DFT results

## AlSn4, film, in (001) orientation,, thickness ~13 Å, Ge replacing the outermost Sn atoms
r²SCAN results
electron work function: 4.38 eV

## tetragonal Au5Ag4(100) slab in I4/mmm, no. 139, 13.0 Å slab
r²SCAN results
electron work function: 4.65 eV

## tetragonal CrNiN2(110) slab in I-42d, no. 122, 6.1 Å slab
LDA results
electron work function: 5.50 eV

## SrPtZn in P4/nmm, (100) surface, 10.8 Å film
r²SCAN results
electron work function: 3.00 eV

## cubic Sr2InSn(110) slab in Fm-3m, no. 225, 8.5 Å slab
PBEsol results
electron work function: 3.28 eV

## YbOBr in P4/nmm, sheet, 1 layer
r²SCAN+D4 results
electron work function: 7.12 eV

## Ta3Mo, (001) film, about 11 Å thick ({332} on the underlying cubic axes), with Nb for the outermost Ta
HSE06 results
electron work function: 3.86 eV

## tetragonal InGaTe2(101) slab in I4/mcm, no. 140, 10.4 Å slab
r²SCAN results
electron work function: 4.31 eV

## trigonal Mg2ScPd2(10-11) slab in P-3m1, no. 164, 12.7 Å slab
BLYP results
electron work function: 3.29 eV

## Sc2IrAl in P4/mmm, (110) surface, 9.3 Å film
HSE06 results
electron work function: 4.03 eV

## rhombohedral AgZn2Ga(11-20) slab in R3m, no. 160, 8.7 Å slab
optB86b-vdW results
electron work function: 4.27 eV

## SnWMoS6, neutral Sn-on-S antisite (next to 2 Mo and 1 W) in a sheet, 27-atom cell
PBEsol results
remark: doubtful
electron work function: 4.98 eV

## NbSe5, isolated sheet
PBEsol results
remark: doubtful
electron work function: 4.31 eV

## tetragonal Y2ZnAl(110) slab in P4/mmm, no. 123, 10.0 Å slab
HSE12+SOC results
electron work function: 3.66 eV

## orthorhombic SrNiGe2(100) slab in Cmmm, no. 65, 8.3 Å slab
HSEsol results
remark: doubtful: the cells may differ in a second way, such as a distortion that only some of them made, so their differences needn't come from the stated change
electron work function: 3.75 eV

## tetragonal Hf4GeSi(101) slab in P4/mcc, no. 124, 10.2 Å slab
TM results
electron work function: 3.55 eV

## Ge3C, film, in (11-20) orientation,, ~7 Å thick ({110} of the parent cubic lattice), outermost Ge replaced by Sn
r²SCAN results
electron work function: 4.35 eV

## W2IrPt in P4/mmm, (110) surface, 7.7 Å film
r²SCAN results
electron work function: 4.76 eV

## rhombohedral Ga2S2Te in R-3m, no. 166, isolated sheet, 2-layer stack
HSE06+D3(BJ) results
electron work function: 5.40 eV

## NbNi3, film, in (0001) orientation,, thickness ~13 Å, Ta replacing the outermost Nb atoms
vdW-DF results
electron work function: 4.69 eV

## rhombohedral CsSmS2(11-20) slab in R-3m, no. 166, 6.2 Å slab
PBEsol results
electron work function: 3.60 eV

## HfAuAg, (110) film, about 8 Å thick
HSE06 results
electron work function: 4.44 eV

## Al in I4/mmm, (110) surface, 16.0 Å film
PBEsol results
electron work function: 4.32 eV
experiment: Al (fcc, Fm-3m): work function 4.28 eV ((110) face)

## monoclinic Ta10W(001) slab in C2/m, no. 12, 6.2 Å slab
BEEF-vdW results
electron work function: 4.01 eV